DFT results

| compound | symmetry | case | theory | remark | result | expt. |
|---|---|---|---|---|---|---|
| AlSe | - | 2D sheet, both in-plane lattice constants changed by +2% | rev-vdW-DF2 | - | CBM depth below vacuum 4.06 eV | - |
| triclinic C₄N₅S₃ | P-1, #2 | at a pressure of 6 GPa | r2SCAN+D3(BJ) | - | V/N 11.2 Å³ per atom | C4N5S3 (P-1) at ambient pressure: volume 13.91 Å³/atom (293 K, diffraction) |
| tetragonal In₃P₂As | I-4m2, #119 | - | rSCAN | - | me* 0.05 m_0 | - |
| orthorhombic La₃Ni₂Ge₂ | Immm, #71 | - | HSE06 hybrid DFT | without LO-TO splitting | top zone-centre optical mode 214 cm-1 | - |
| monoclinic Ge₃Si₄C₃ | Cm, #8 | ε_biax = +1% in the (100) plane | DFT (PBEsol) | - | V/N 14.3 Å³ per atom | - |
| alpha-MnMoO4-type CrVO₄ | C2/m, #12 | at a pressure of 4.5 GPa | PBEsol+DMFT | - | calculated bandgap energy 2.05 eV | CrVO4 (phase II) at ambient pressure: band gap 2.6 eV |
| tetragonal Hg₂Cd₃S₄Se | I-4m2, #119 | - | MACE-MPA-0 (machine-learned potential) | - | single-crystal elastic constant C44 22.20 GPa; isotropic Poisson ratio (VRH) 0.362; polycrystalline P-wave velocity 3.409 km s⁻¹; aggregate shear-wave velocity VS 1.587 km s⁻¹; Debye temperature ΘD from the average sound velocity 176.5 K | - |
| Co2Cu5Ni5 | C2/m | +1.5% biaxial strain in the (001) plane, other dimensions held | r2SCAN meta-GGA | - | magnetization M 0.55 Bohr magnetons per atom | - |
| orthorhombic TiPd₃Si₅ | Imm2, #44 | - | r2SCAN meta-GGA | - | V/N 16.2 Å³ per atom | - |
| tetragonal Nb₅Ir₄Pd | P4/mmm, #123 | -1% strain applied along the [001] axis | MS0 | - | D(E) averaged from about 0.2 eV below to about 0.2 eV above EF 0.776 states/eV per atom | - |
| tetragonal HgTa₂O₆ | P4₂/mnm, #136 | ε_biax = +3% in the (001) plane | DFT-LDA | - | calculated bandgap energy 2.10 eV | - |
| M'-ErTaO₄ | - | - | HSE06 hybrid DFT | - | largest local magnetic moment (spin contribution) 2.958 μ_B | - |
| ε-Co₃N | - | ε_biax = +1.6% in the (10-10) plane | DFT (PBEsol) | - | c-axis lattice parameter 4.342 Å; density 8.441 g/cm^3; mean nearest-neighbor separation 1.850 Å; shortest N–neighbor distance in the first coordination shell 1.850 Å; longest N bond length in the first coordination shell 1.864 Å; ε⊥ (normal to the (10-10) plane) -1.440 % | unstrained Co3N (hexagonal close-packed): density 7.92 g/cm³ |
| tetragonal TiFe₂Zn | P4/mmm, #123 | in the TiFe₂Cd lattice | DFT (PBEsol) | doubtful | magnetization M 0.65 Bohr magnetons per atom | - |
| orthorhombic Fe₆In₂SnPb₃ | Imm2, #44 | at a pressure of 9 GPa | HSE06 hybrid DFT | not the ground state | D(E) averaged from about 0.4 eV below to about 0.4 eV above EF 0.330 states/eV per atom; spin polarization around the Fermi energy -9.97 %; largest local magnetic moment (spin contribution) 2.925 μ_B | - |
| rhombohedral Sn₂Ge₁₁Si | R3m, #160 | - | DFT (PBEsol) | - | V/N 24.2 Å³ per atom | - |